formula  symmetry  system  experiment  theory  remark  result
B3 beryllium sulfide  -  at 9 GPa  -  PBEsol  -  V/N 13.2 Å^3/atom
ordered Sn0.5Ge0.5O2  No. 65  -  -  PBEsol  -  E_form -1.74 eV per atom
AgRh3  No. 221  -  -  PBEsol  doubtful  DOS within ~0.4 eV of E_F 1.593 states/eV per atom; degree of spin polarisation around E_F -6.07 %; maximum local spin moment 0.131 Bohr magnetons
Mo3NbN4  No. 123  -  -  PET-OMat-S (machine-learned potential)  -  V/N 10.4 Å^3/atom
D022 vanadium trialuminide  -  at 3 GPa  -  PBEsol  -  calculated electronic band gap 0.00 eV
ordered AlP0.5Sb0.5  No. 115  -  -  LDA  -  V/N 23.9 Å^3/atom
cubic distrontium silicide  -  -  -  PBEsol  -  calculated electronic band gap 0.24 eV
AuCu3-type YIn3  Pm-3m  at 8 GPa  -  LDA  -  DOS within ~0.2 eV of E_F 0.424 states/eV per atom
ordered Mg0.5Zn0.5O  No. 123  +0.8% biaxial strain in the (110) plane  -  r2SCAN  -  strain-induced change in total energy 1.063 meV per atom; mean in-plane normal stress in the tension-positive convention 2.276 GPa
Cs2AgAsBr6  No. 225  -  -  r2SCAN  -  G_VRH 11.97 GPa; Hill Young's modulus E_H 31.36 GPa; elastic stiffness c11 45.29 GPa; elastic stiffness c12 18.47 GPa; elastic stiffness c44 11.10 GPa
CaCu5  No. 191  -  -  LDA+SOC  -  calculated electronic band gap 0.00 eV
AlBNP  No. 156  +1% uniaxial strain along [11-20], other dimensions held  -  HSE06@PBE  -  calculated electronic band gap 2.09 eV
SnCu2Sb  No. 187  -  -  PET-OMat-S (machine-learned potential)  -  E_form 0.00 eV per atom
NbRu2  I4/mmm  -  -  PBEsol  -  Debye temperature Θ_D from the average sound velocity 355.8 K
ordered BeSe0.5S0.5  No. 115  -  -  PBEsol  -  V/N 15.5 Å^3/atom
calcite-type magnesium carbonate  -  -1% biaxial strain in the (0001) plane  -  PBEsol  -  calculated minimum vertical band gap 5.558 eV
rhombohedral lanthanum aluminate  No. 167  -  C11 337 GPa (Brillouin scattering and ultrasound), C12 151 GPa (Brillouin scattering and ultrasound), C13 93 GPa (Brillouin scattering and ultrasound), C33 411 GPa (Brillouin scattering and ultrasound), C44 121 GPa (Brillouin scattering and ultrasound)  PBEsol  doubtful: the cell is unstable against strain in DFT  elastic stiffness c11 265.0 GPa; elastic stiffness c12 219.4 GPa; elastic stiffness c13 97.05 GPa; elastic stiffness c33 407.6 GPa; elastic stiffness c44 88.31 GPa
zinc-blende ZnS  -  at 4.5 GPa  ZnS (zincblende, F-43m) at ambient pressure: hole mass 0.59 m_e (300 K)  WC  -  direction-averaged hole mass m_h (harmonic mean) 0.357 m_e
ordered Sc0.5Al0.5N  No. 156  +1.6% biaxial strain in the (0001) plane  -  PBEsol  -  G_VRH 52.24 GPa; Hill Young's modulus E_H 139.3 GPa; elastic stiffness c11 264.1 GPa; elastic stiffness c12 128.8 GPa; elastic stiffness c13 133.1 GPa
ordered Mg0.5Hg0.5S  No. 115  -1% uniaxial strain along [001]  -  MS2  -  direction-averaged hole mass m_h (harmonic mean) 0.425 m_e; strain-induced change in total energy 0.208 meV per atom; uniaxial tensile stress (negative in compression) -0.238 GPa
ceria (CeO2)  No. 225  -  band gap 3.2 eV (approximate value)  HSEsol  -  calculated electronic band gap 3.51 eV
β-Sn  I41/amd  at 3 GPa  -  PBE+D3(BJ)  -  lowest ω_opt(Γ) (< 0 if imaginary) 45.34 cm^-1
barium nitride hydride  No. 166  -1% biaxial strain in the (0001) plane  unstrained Ba2NH (R-3m): volume 23.97 Å³/atom (293 K, diffraction)  RPBE  -  V/N 25.2 Å^3/atom
β1-Cu3Al  Fm-3m  +1.6% biaxial strain in the (001) plane  -  PBEsol  -  ab-plane ρ × λ 7.088 10⁻¹⁶ Ω m²; product of resistivity and electron mean free path along the c direction 7.177 10⁻¹⁶ Ω m²; strain-induced change in total energy 0.260 meV per atom; mean in-plane normal stress in the tension-positive convention 0.079 GPa
YMg  Pm-3m  on the lattice of YZn  -  MACE-MPA-0 (machine-learned potential)  without LO-TO splitting  highest-frequency Γ mode without LO–TO splitting 274 cm^-1
YNiSb  No. 216  at 3 GPa  YNiSb (F-43m) at ambient pressure: volume 20.96 Å³/atom (diffraction)  BLYP  -  V/N 21.8 Å^3/atom
half-Heusler titanium nickel tin  -  -  -  MS2  -  direction-averaged hole mass m_h (harmonic mean) 0.874 m_e
CoRuAl2  P4/mmm  2 + 2 superlattice  -  PBEsol  -  electron-phonon resistivity at 300 K 10.1 μΩ cm
B11 ZrAg  No. 129  at 6 GPa  ZrAg (P4/nmm) at ambient pressure: volume 19.85 Å³/atom (diffraction)  optB88-vdW  -  V/N 19.2 Å^3/atom
beta-cristobalite-type germanium dioxide  No. 122  -  -  PBEsol  doubtful  avg. NN distance r_NN 1.754 Å; mean distance between the oxygen site and the 2 closest atoms 1.754 Å
Sc2AlN3  No. 139  +4.5% uniaxial strain along [001]  -  PBEsol  doubtful: the gap is so narrow that the bands may be inverted  average electron effective mass 0.18 m_e
FeSi-type PdAl  -  -  -  r2SCAN  -  DOS within ~0.2 eV of E_F 0.245 states/eV per atom